- monoclinic Ac3KCs2Te6 [C2/m, no. 12]: DFT-HSE06 computed band gap E_g 2.58 eV
- fergusonite LaNbO4 [C2/c]: DFT-HSE06 computed band gap E_g 5.37 eV; vs expt.: band gap 4.35 eV (monoclinic fergusonite, powder, UV-vis diffuse reflectance)
- tetragonal Ni2ZrSc [P4/mmm, no. 123]: DFT-PBEsol computed band gap E_g 0.00 eV
- orthorhombic SnS2 (tin disulfide) [Pbcn, no. 60]: MS-B86bl computed band gap E_g 0.00 eV; vs expt.: SnS2 (P-3m1): band gap 2.28 eV (single crystal, XPS and inverse photoemission)
- trigonal In3Ga5Sb8 [P3m1, no. 156]: r²SCANh computed band gap E_g 0.30 eV
- 1T-PtS2 [P-3m1]: MN12-SX computed band gap E_g 1.44 eV; vs expt.: band gap 0.95 eV (layer-type structure)
- AlGa2P2Sb [Cm]: AM05 computed band gap E_g 0.78 eV
- tetragonal Pd2VNb [P4/mmm, no. 123], in the unit cell of TaNbPd2: DFT-HSE06 computed band gap E_g 0.00 eV